{"formula": "Re1 S2 Se6 W3", "sg": "#156", "xc": "GFN1-xTB (tight binding)", "remark": "doubtful: it relaxed to a cell whose proportions differ from the given one's by over 8%", "V/N [Å³ per atom]": 18.4}
{"formula": "Na1 O4 V1 Zn1", "sg": "#63", "xc": "DFT-PBE", "V/N [Å³ per atom]": 12.4}
{"formula": "Hg1 K2 O2", "sg": "#139", "case": "-1% uniaxial strain along [110]", "xc": "PBE+SOC", "V/N [Å³ per atom]": 21.0, "experiment": "unstrained Hg1 K2 O2 (I4/mmm): volume 21.42 Å³/atom (diffraction)"}
{"formula": "half-Heusler TiPtSn", "case": "-3% biaxial strain in the (001) plane", "xc": "DFT-PBE", "V/N [Å³ per atom]": 19.6, "experiment": "unstrained TiPtSn (F-43m): volume 19.48 Å³/atom (diffraction)"}
{"formula": "Au1 Ni1 O2", "sg": "#115", "case": "+1.2% uniaxial strain along [110]", "xc": "DFT-PBEsol", "V/N [Å³ per atom]": 11.8}
{"formula": "Ge1 Mg1 N2", "sg": "#160", "case": "-0.8% biaxial strain in the (0001) plane", "xc": "DFT-r2SCAN", "V/N [Å³ per atom]": 11.8}
{"formula": "InGa5P6", "sg": "Cm", "xc": "DFT-r2SCAN", "V/N [Å³ per atom]": 21.1}
{"formula": "Co3 Si3 V1 Zr2", "sg": "#38", "xc": "DFT-PBE", "V/N [Å³ per atom]": 13.8}
{"formula": "ordered ZnSe₀.₈Te₀.₂", "sg": "#119", "xc": "DFT-PBE", "V/N [Å³ per atom]": 24.7}
{"formula": "Al4 Cu3 Ni5", "sg": "#156", "case": "at 20 GPa", "xc": "MACE-MPA-0 (machine-learned potential)", "V/N [Å³ per atom]": 10.8}
{"formula": "Ge1 O12 Si1 Sn2 Zn4", "sg": "#146", "xc": "DFT-PBE", "V/N [Å³ per atom]": 10.5}
{"formula": "Ba3 Sn2", "sg": "#96", "case": "+0.5% uniaxial strain along [001]", "xc": "DFT-PBEsol", "V/N [Å³ per atom]": 38.1}
{"formula": "MnFe6Co", "sg": "P4/mmm", "case": "-1% biaxial strain in the (001) plane", "xc": "DFT-PBE", "V/N [Å³ per atom]": 11.3}
{"formula": "Ga1 In1 O3", "sg": "#148", "case": "-0.8% uniaxial strain along [0001]", "xc": "SevenNet-0 (machine-learned potential)", "V/N [Å³ per atom]": 11.6, "experiment": "unstrained Ga1 In1 O3 (P63/mmc): volume 11.42 Å³/atom (diffraction)"}
{"formula": "Na6 O8 Sn1 W1", "sg": "#3", "case": "+1.2% biaxial strain in the (001) plane", "xc": "PET-MAD-S 1.6 (machine-learned potential)", "V/N [Å³ per atom]": 12.3}
{"formula": "ordered GaP₀.₅As₀.₅", "sg": "#156", "case": "-0.8% uniaxial strain along [0001]", "xc": "DFT (LDA)", "V/N [Å³ per atom]": 20.7}
{"formula": "Ni2PCl", "sg": "P-4m2", "case": "-0.8% biaxial strain in the (110) plane", "xc": "PET-OMat-S (machine-learned potential)", "V/N [Å³ per atom]": 15.6}
{"formula": "ordered MoS₁.₂₅Se₀.₇₅", "sg": "#156", "case": "-2.4% biaxial strain in the (0001) plane", "xc": "PBE+D3(BJ)", "V/N [Å³ per atom]": 17.5}
{"formula": "C1 Ge1 Mg4", "sg": "#123", "xc": "SevenNet-l3i5 (machine-learned potential)", "V/N [Å³ per atom]": 17.5}
{"formula": "LiNbO3-type TiFeO₃", "case": "+1.6% uniaxial strain along [0001]", "xc": "PET-OMat-S (machine-learned potential)", "V/N [Å³ per atom]": 11.0, "experiment": "unstrained TiFeO3 (R-3): volume 10.53 Å³/atom (diffraction)"}
{"formula": "Hf1 Nb1 O8 Zr2", "sg": "#121", "xc": "MACE-MPA-0 (machine-learned potential)", "V/N [Å³ per atom]": 11.5}
{"formula": "Hf1 O4 Si1", "sg": "#149", "xc": "DFT-PBE", "V/N [Å³ per atom]": 23.1, "experiment": "Hf1 O4 Si1 (I41/amd): volume 10.73 Å³/atom (diffraction)"}
{"formula": "In1 N5 Sc3 Y1", "sg": "#65", "xc": "PET-OMat-S (machine-learned potential)", "V/N [Å³ per atom]": 12.6}
{"formula": "Au2 P2 Pb1", "sg": "#63", "xc": "DFT-PBE", "V/N [Å³ per atom]": 21.7, "experiment": "volume 20.64 Å³/atom (diffraction)"}